First-principles data

formula & space group & system & method & remark & theoretical band gap [eV] & observed \\
\hline
Ta2Nb2CN & Imm2 & at the lattice parameters of Ta2Mo2CN & DFT-r2SCAN & - & 0.00 & - \\
MgAgS2O6 & C2/m & - & r2SCAN+D3(BJ) & - & 0.00 & - \\
Ti2HfMoC4 & P2/m & at the lattice parameters of Ti2WMoC4 & LAK & - & 0.00 & - \\
MgZn3Se3Te & Amm2 & - & r2SCAN+SOC & - & 1.59 & - \\
YPdAg4 & F-43m & - & BLYP & - & 0.00 & - \\
CuTi2Sb2P & Cm & - & DFT-HSE06 & - & 0.00 & - \\
ZnIn3PTe3Se & P1 & - & BEEF-vdW & - & 0.60 & - \\
SnCd3Se2Te2 & R3m & - & HISS & - & 0.00 & - \\
Na3TlI4 & Cmmm & - & MGGAC & - & 3.86 & - \\
Ti2W3 & R-3m & (0001) plane strained biaxially by +1% & DFT-PBEsol & - & 0.00 & - \\
Ba2SrCaS4 & P2/m & ε_[100] = +2.25%, uniaxial & DFT-HSE06 & - & 3.11 & - \\
Mg2HgZn2Se5 & R3m & - & DFT-HSE06 & - & 1.48 & - \\
InAlPAs & Pmm2 & (001) plane strained biaxially by +2% & DFT-HSE06 & - & 1.82 & - \\
LaGeAl & P-6m2 & - & DFT-r2SCAN & - & 0.00 & LaGeAl (I41md): band gap 0 eV (a metal, no gap) \\
K2NaLiSe2 & P-4m2 & - & DFT-HSE06 & - & 3.26 & - \\
TiIrCuAl6 & P4mm & - & WC & - & 0.00 & - \\
Sr2CaS3 & P-3m1 & - & HISS & - & 3.87 & - \\
Ge2Si3C3 & P3m1 & +4.5% [11-20]/[1-100] shear strain & AM05 & - & 0.00 & - \\
YRuGa & P-62m & at the lattice parameters of ScRuGa & DFT-HSE06 & - & 0.00 & - \\
SrCaLa2Pt8 & C2/m & - & r2SCAN+SOC & - & 0.00 & - \\
MgCd3S3Se & P3m1 & pressurized to 3 GPa & SCAN & - & 1.52 & - \\
WMoS3Se & P3m1 & pressurized to 1 GPa & DD-r2SCANH & - & 1.07 & - \\
SrTiSb & I4/mmm & +1% biaxial strain in the (110) plane & DFT (LDA) & - & 0.00 & - \\
TaNbW10 & P-1 & - & DFT-HSE06 & - & 0.00 & - \\
epsilon-In2S3 & - & - & WC & - & 0.37 & In2S3 (β, I41/amd): band gap 2.0 eV (direct) \\
K4PdPtS4 & Cm & - & DFT-HSE06 & - & 2.04 & - \\
hcp Fe & - & - & revTPSS & - & 0.00 & Fe (phase not stated): band gap 0 eV (a metal, no gap) \\
CaPdO3 & Cmcm & - & CAM-B3LYP & - & 5.65 & - \\
Li3ClI2 & Imm2 & (001) plane strained biaxially by -0.75% & DFT-HSE06 & - & 5.15 & - \\
Ba2SeH2 & I4/mmm & +1% (100) biaxial strain, out-of-plane dimension fixed & DFT-PBEsol & - & 1.97 & - \\
ZnO2 & Pa-3 & +0.5% biaxial strain in the (110) plane & GW (G0W0 from HSE06) & doubtful: the k-points may have missed a band edge, or a crossing of bands & 5.60 & ZnO2 (Pa-3): band gap 4.6 eV (nanostructure, optical absorption) \\
Al2S2Te & I41md & - & DFT-PBEsol & - & 2.56 & - \\